crystal; symmetry; case; method; computed band gap [eV]; lab value
tetragonal Cu2SiF6; I4/m; -; r2SCAN+U; 2.35; -
ThSiC2; Pbca; -; DFT (r2SCAN); 0.82; -
ScGeTe3; R-3; -; hybrid DFT (HSE06); 0.98; -
trigonal SrMg2N2; P-3m1; -; SCAN; 2.37; -
tetragonal NbIr2; I4/mmm; spin polarisation off; DFT (r2SCAN); 0.00; -
Sc2GeO5; C2/c; -; hybrid DFT (HSE06); 6.21; -
triclinic Sn2Nb5O12; P-1; -; DFT (r2SCAN); 0.00; -
C54 TiSi2; Fddd; -; hybrid DFT (HSE06); 0.00; band gap 0 eV (a metal, no gap)
MoTeSe; C2/m; -; hybrid DFT (HSE06); 0.00; -
monoclinic stannous sulfide (SnS); P21/m; -; HSE06+D3; 0.32; SnS (orthorhombic, distorted NaCl): band gap 1.09 eV (300 K, direct)
tetragonal HfVN2; I41/amd; -; DFT (r2SCAN); 0.69; -
triclinic BeGa23Nb5PO48; P1; -; hybrid DFT (HSE06); 1.85; -
orthorhombic Pb2HfO6; Pbcn; -; hybrid DFT (HSE06); 2.19; -
HfZr2N4; I-42d; -; DD-r2SCANH with spin-orbit coupling; 1.58; -
monoclinic LiAlSi7C8; Cm; -; r2SCAN+rVV10; 2.73; -
tetragonal Nb4Pt4In3Ga; I-42m; -; r2SCAN+rVV10; 0.66; -
monoclinic CaMgAl4O8; P21/m; -; hybrid DFT (HSE06); 7.09; -
monoclinic NaSbSe2; C2/c; -; DD-r2SCANH with spin-orbit coupling; 0.94; NaSbSe2 (Fm-3m): band gap 1.3 eV (298 K, approximate)
Zr3Cd2B4; P-3m1; -; DFT (r2SCAN); 0.00; -
rhombohedral Gd2Ir3Si; R-3m; -; DFT (r2SCAN); 0.00; -
hexagonal YRu6As4; P-6m2; -; DFT (r2SCAN); 0.00; -
Tl2Cd5Te8; I-4m2; -; hybrid DFT (HSE06); 0.75; -
c-boron monoarsenide; -; -; hybrid DFT (HSE06); 1.82; band gap 1.8 eV (approximate value)
triclinic Li6InN3; P-1; -; G0W0 with spin-orbit coupling; 2.84; -
AgGaP2S6; Pbca; -; r2SCAN+rVV10; 2.60; -
orthorhombic barium metatantalate (BaTa2O6); Pbam; -; DD-r2SCANH with spin-orbit coupling; 5.29; BaTa2O6 (orthorhombic): band gap 4.1 eV
triclinic LiIn14RuO24; P-1; -; DFT (r2SCAN); 1.29; -
orthorhombic CrSnF7; Imma; -; hybrid DFT (HSE06); 5.59; -
orthorhombic Bi2GeO5; Cmc21; -; hybrid DFT (HSE06); 3.76; Bi2GeO5 (orthorhombic, Cmc21): optical gap 3.35 eV (powder, nanostructure, from absorption edge near 370 nm, nanosheet microflowers, UV-vis diffuse reflectance)
orthorhombic AcZrO2N; Pnma; -; DFT (PBEsol); 1.28; -
BaSiF6; R-3m; -; hybrid DFT (HSE06); 10.17; -
orthorhombic BiCu2AsS4; Pmn21; -; hybrid DFT (HSE06); 1.11; -